Computed values

Task: estimate the BLYP result for FeNi2Te4 (C2/m, #12) ((001) biaxial strain, ε = +2%).
Answer: calculated band gap 0.00 eV

Q: What does HSE06 give for Ge2MoSi2Ti (Amm2, #38) (+2% [001] uniaxial strain)?
A: The calculated band gap is 0.00 eV.

Task: estimate the r²SCAN0 result for BaCaCdS3 (Cmcm, #63).
Answer: calculated band gap 4.21 eV

Task: estimate the HSE06 result for C2GaTi3 (P63/mmc, #194).
Answer: calculated band gap 0.00 eV

Task: estimate the PBEsol result for AuRhCu2 (P4/mmm).
Answer: calculated band gap 0.00 eV

Q: What does PBEsol give for VMn3 (Pm-3m)?
A: The calculated band gap is 0.00 eV.

Q: What does rSCAN give for Ge2SSnTe2 (P3m1, #156) (at p = 2 GPa)?
A: The calculated band gap is 0.55 eV.

Task: estimate the M06-2X result for Mg2N3P (Cmc21, #36).
Answer: calculated band gap 7.89 eV
Measurements on it find a band gap of 5.0 eV (powder, diffuse reflectance).

Q: What does r²SCANh give for FrNa2AsS4 (I-42m) (+1.5% biaxial strain in the (100) plane)?
A: The calculated band gap is 3.17 eV.

Task: estimate the HSE06 result for AgCd2Cl2F4Tl (I4mm, #107) (at p = 1 GPa) (remark: doubtful: it relaxed to a cell whose proportions differ from the given one's by over 8%).
Answer: calculated band gap 2.73 eV

Task: estimate the MS2 result for InSe4Ta (P2/c, #13) (+2% [100] uniaxial strain).
Answer: calculated band gap 0.00 eV

Q: What does LDA give for S3Se3Sn2Zr (P3m1, #156) ((0001) biaxial strain, ε_∥ = +1%, ε_⊥ = 0)?
A: The calculated band gap is 0.43 eV.

Task: estimate the r²SCAN result for Ga4Pb (I4/m, #87) (lattice parameters set to Al4Pb values).
Answer: calculated band gap 0.00 eV